DFT results

With MACE-MPA-0 (machine-learned potential), we obtain for Zn2GeVAs4 (space group I-42m) (remark: not the ground state) a cell volume per atom of 23 Å^3/atom. With HSE06 hybrid DFT, we obtain for SrCaSCl2 (space group P2/m) a calculated bandgap of 4.7 eV. Calculations on CdSiAsP (space group I2$_{1}$2$_{1}$2$_{1}$, no. 24) with DFT (PBEsol) yield a cell volume per atom of 22 Å^3/atom. With HSE06@PBE, we obtain for Mg$_{2}$Si (space group Fm$\bar{3}$m, no. 225) (uniaxially strained by +1.6% along [111]) a calculated minimum direct band gap of 2.409 eV. Experimentally, unstrained Mg2Si (Fm-3m) has a smallest direct gap of 2.17 eV (roughly, at 77 K, by reflectivity). With r2SCAN meta-GGA, we obtain for Ti4C3Sb (space group R-3m) a cell volume per atom of 13 Å^3/atom. With DFT (PBEsol), we obtain for ordered CaPb$_{2}$Se$_{1.5}$S$_{1.5}$ (space group P2/m, no. 10) a m$_{e}$* of 0.20 m₀. With PET-OMAD-S (machine-learned potential), we obtain for Sn$_{2}$Ge$_{2}$C$_{3}$ (space group R3m, no. 160) an enthalpy of formation of 0.8 eV/atom. With DFT-LDA, we obtain for NiPd$_{2}$CoFe$_{4}$ (space group I4/mmm, no. 139) (+2.4% biaxial strain parallel to (001)) a cell volume per atom of 12 Å^3/atom. With HSE06 hybrid DFT, we obtain for SnSrP$_{2}$O$_{8}$ (space group C2/m, no. 12) a calculated bandgap of 5.8 eV. Experiment gives SnSrP2O8 (phase not stated) an optical gap of 3.76 eV (UV absorption edge, UV-Vis absorption). With HSEsol+SOC, we obtain for InPd$_{2}$Hf (space group P4/mmm, no. 123) (+1.6% biaxial strain parallel to (001), zero out-of-plane strain) a density of states within about 0.2 eV of the Fermi energy of 0.357 states/eV per atom, a Fermi velocity averaged over the Fermi surface of 5.186 10⁵ m/s, an energy difference ΔE with respect to the unstrained lattice of 9.096 meV atom⁻¹ and an average in-plane normal stress (+ tensile, − compressive) of 4.918 GPa. Calculations on CrTa$_{2}$Ba$_{3}$O$_{9}$ (space group P$\bar{3}$m1, no. 164) (uniaxially strained by -1% along [0001]) with DFT (PBEsol) yield a magnetic moment per atom of 0.1 Bohr magnetons per atom. Calculations on ordered MgS$_{0.2}$Te$_{0.8}$ (space group Imm2, no. 44) with r2SCAN meta-GGA yield an enthalpy of formation of -1.2 eV/atom.